OFR2 gives RuNiP in P-62m (remark: doubtful: it includes the strain energy of another functional's geometry) a formation energy from the elements of -0.5 eV/atom.
hybrid DFT (HSE06) predicts that CdAg$_{2}$Se$_{4}$ in I4$_{1}$/a has an average volume per atom of 23 Å3/atom.
hybrid DFT (HSE06) gives GaAl4P2As3 in I-4m2 a calculated direct band gap of 2.263 eV.
PET-OMAD-S (machine-learned potential) predicts that ZnCaBa in I4mm has a formation energy from the elements of -0.1 eV/atom.
DFT (r2SCAN) predicts that Al$_{4}$NiPtRh$_{2}$ in R$\bar{3}$m has a calculated band-gap energy of 0.0 eV.
DFT (r2SCAN) predicts that Cu$_{2}$SrO$_{2}$ in I4$_{1}$/amd (+0.5% equibiaxial strain in (001)) has a cell parameter a of 5.484 Å, a cell length c of 9.810 Å, a density ρ of 5.555 g cm⁻³, a mean distance to the closest neighbouring atom of 1.962 Å, a minimum distance from Cu to its nearest neighbors of 1.840 Å and a longest center-to-vertex distance in the Cu coordination polyhedron of 1.840 Å. In the lab, unstrained Cu2SrO2 (I41/amd) shows a = 5.469, c = 9.826 Å (powder) and a density of 5.54 g/cm³ (single crystal, X-ray density, X-ray diffraction).
LAK gives rock-salt TiN in Fm-3m (-2% biaxial strain in the (111) plane) an average volume per atom of 10 Å3/atom. When unstrained TiN (Fm-3m) is measured, the volume is 9.49 Å³/atom (diffraction).
DFT (r2SCAN) predicts that RhIrMo$_{2}$ in P4/mmm (+1.6% equibiaxial strain in (001)) has a min. optical phonon freq. at Γ (imag. as negative) of 115.1 cm^-1.